DFT results

titanite-type CaSi₂O₅ (C2/c, no. 15) was studied in r2SCAN0, where its calculated least direct gap equals 8.59 eV.

GdPt (Pnma, no. 62) was studied in r2SCAN+rVV10, where its magnetic moment equals 3.65 μB/atom. Measurements on it find a saturation moment per atom of 3.35 μB (polycrystal, 4.2 K, spontaneous magnetization).